Calculated properties

At the r²SCAN level, YNi2P2 in P-3m1 shows a density of 5.701 g cm⁻³, an average nearest-neighbor distance ⟨d_NN⟩ of 2.328 Å, a length of lattice vector a of 3.760 Å, a cell parameter along the c axis of 6.381 Å and a mean distance between the yttrium site and the 6 closest atoms of 2.821 Å.
At the HSE06+BSE level, AsTaO4 in Cm shows a binding energy E_b of the lowest-energy direct exciton of 0.459 eV and a refractive index at 589 nm including excitonic effects of 2.282.
According to MACE-MPA-0 (machine-learned potential), Ni₄Mg₂AsP₃ in Amm2, orthorhombic ([100], [001] shear strain component = +5.4%) (remark: without LO-TO splitting) has a maximum zone-center phonon frequency (no LO-TO splitting) of 444 cm^-1.
At the SCAN+rVV10 level, Mg₂NaCsP₂ in P4mm, tetragonal shows a calculated energy gap of 1.5 eV.
At the TASK level, ZrHfCa₂SbP₃ in Pm, monoclinic (+0.5% (001) biaxial strain) shows a calculated energy gap of 0.0 eV.
At the rev-vdW-DF2 level, TeS₂ in R-3m, rhombohedral (under uniaxial strain of +2.4% in the [11-20] direction) shows a volume per atom of 25 A^3/atom.
At the HSE06 level, VHfSi₂O₇ in C2, monoclinic (at 4.5 GPa) shows a largest single-site spin moment (m_max) of 2.412 μ_B.
According to OFR2, Au₂ScCdSi₂ in P-6m2, hexagonal has a volume per atom of 18 A^3/atom.
According to r²SCAN+rVV10, MoTa₂CN₂ in Ama2, orthorhombic has a ΔE_f of -0.8 eV atom⁻¹.
According to HSE06, Al₂In₃P₄Sb in Imm2, orthorhombic (under uniaxial strain of +0.8% in the [100] direction) has a calculated energy gap of 1.3 eV.
According to MACE-MPA-0 (machine-learned potential), beta-MoB (+1.6% equibiaxial strain in (001), other strain components zero) has an E(ε) − E(0) of 13.80 meV atom⁻¹ and an average in-plane stress (tensile positive) of 12.70 GPa.
According to rVV10, As4Te3SeCl4 in P1 (remark: doubtful) has an electron effective mass m* of 0.51 m0.
At the r²SCAN+D3(BJ) level, AlInSe₃ in C2/m, monoclinic (at 3 GPa) shows a frequency of the lowest Γ-point optical mode (negative values denote imaginary frequencies) of 42.13 cm^-1.
At the PBEsol+SOC level, GaMg₃N₃ in P4/mmm, tetragonal shows a density of states within about 0.2 eV of the Fermi energy of 0.285 states/eV per atom.
At the LDA level, Ti₂CSi MAX phase (+0.5% (0001) biaxial strain) (remark: doubtful) shows a density of states within about 0.2 eV of the Fermi energy of 0.390 states/eV per atom.
According to PBEsol, TiHfGe in I4/mmm, tetragonal has a compression modulus of 141 GPa.
According to Stillinger-Weber (force field), Hg₅CdS₄Te₂ in P3m1, trigonal has a frequency of the lowest Γ-point optical mode (negative values denote imaginary frequencies) of 23.41 cm^-1.
According to PBEsol, NaAg2ScCl6 in R3 (remark: without LO-TO splitting) has a maximum zone-center phonon frequency (no LO-TO splitting) of 283 cm^-1.
At the HSE06 level, ordered Rb₀.₅K₁.₅S in P-4m2, tetragonal (constrained to the CsK₃S₂ lattice) shows a frequency of the lowest Γ-point optical mode (negative values denote imaginary frequencies) of 54.70 cm^-1.
According to r²SCAN+D3(BJ), CuH2N in P-421m (remark: doubtful: the gap is so narrow that the bands may be crossed or inverted) has a calculated energy gap of 0.1 eV.
According to MACE-MPA-0+D3(BJ) (machine-learned potential), Ga3BP4 in P-4m2 (+1.5% biaxial strain in the (001) plane) (remark: without LO-TO splitting) has a maximum zone-center phonon frequency (no LO-TO splitting) of 508 cm^-1.
At the PET-OMAD-S (machine-learned potential) level, Al₂GaIn₃Sb₆ in Pmm2, orthorhombic shows a shear modulus (VRH average) of 23.48 GPa, an isotropic Young's modulus in the Voigt–Reuss–Hill (VRH) scheme of 59.98 GPa, a Poisson's ratio ν_H in the Hill approximation of 0.277, an empirically predicted hardness H_V of 3.546 GPa, a longitudinal wave speed c_L in a polycrystal of 3.812 km s⁻¹ and a transverse wave speed c_T in a polycrystalline solid of 2.117 km s⁻¹.
At the vdW-DF3-opt2 level, Y2CuPd in Fm-3m shows a density of states within about 0.2 eV of the Fermi energy of 0.695 states/eV per atom and an avg. Fermi velocity v_F of 5.170 10⁵ m/s.
At the PBEsol+D3(BJ) level, CdRbP in P6₃/mmc, hexagonal (remark: without LO-TO splitting) shows a maximum zone-center phonon frequency (no LO-TO splitting) of 290 cm^-1.
At the MACE-MPA-0 (machine-learned potential) level, ZnBaSi in P6₃/mmc, hexagonal shows a frequency of the lowest Γ-point optical mode (negative values denote imaginary frequencies) of 65.20 cm^-1.
Experiment gives CdSe (P63mc) a volume of 28.05 Å³/atom (diffraction). According to HSE03, CdSe in Fm-3m has a volume per atom of 23 A^3/atom.
According to HLE16, Bi₂Cl₂I₃Br in P1, triclinic (remark: doubtful) has an electron effective mass m* of 1.07 m0.
At the HSE06+D3(BJ) level, AsBi₅ in Cm, monoclinic shows a density of states within about 0.4 eV of the Fermi energy of 0.222 states/eV per atom.
According to HSE06, HfBaSbP in Cm, monoclinic has a density of states within about 0.4 eV of the Fermi energy of 0.155 states/eV per atom and a BaHfP₂–BaHfSb₂ mixing energy (R-3m endmembers as reference) of 37.88 meV atom⁻¹.
According to PET-OMAD-S (machine-learned potential), ordered PbGe₀.₅Si₃.₅ in R3m, rhombohedral (remark: without LO-TO splitting) has a maximum zone-center phonon frequency (no LO-TO splitting) of 458 cm^-1.
According to r²SCAN, zinc-blende MgSe in F-43m, cubic ([001], [110] shear strain component = +3.6%) has an average nearest-neighbor distance ⟨d_NN⟩ of 2.561 Å, a shortest Se–neighbor distance in the first coordination shell of 2.561 Å and a maximum distance from Se to its first-shell neighbors of 2.584 Å.
According to MACE-MPA-0 (machine-learned potential), Y2NiZn in P4/mmm has a ΔE_f of -0.4 eV atom⁻¹.